1. bismuth manganese oxide Bi$_{2}$Mn$_{2}$O$_{7}$ (space group C2/m): PBE+U energy of formation -1.48 eV per atom
2. hafnium silicide Hf$_{5}$Si$_{3}$ (space group P6$_{3}$/mcm): DFT-LDA energy of formation -0.81 eV per atom [expt.: formation enthalpy -559 kJ/mol (298 K)]
3. NbWSe3Te (space group P3m1): r²SCAN+D3(BJ) energy of formation -0.66 eV per atom
4. D022 VAl3 (space group I4/mmm): GGA-PBE energy of formation -0.29 eV per atom [expt.: formation enthalpy -111 kJ/mol, or -0.288 eV per atom (at 298 K, by calorimetry)]
5. tin bismuth selenide SnBi$_{2}$Se$_{4}$, two-dimensional structure: rev-vdW-DF2 energy of formation -0.34 eV per atom
6. MgIn$_{2}$SbP (space group P6$_{3}$mc): GGA-PBE energy of formation -0.16 eV per atom
7. Ag-In compound Ag$_{2}$In$_{3}$ (space group C2/m): r²SCAN+rVV10 (remark: doubtful: it includes the strain energy of another functional's geometry) energy of formation 0.01 eV per atom
8. TaVWN3 (space group Amm2): vdW-DF-cx (remark: doubtful: it includes the strain energy of another functional's geometry) energy of formation -1.24 eV per atom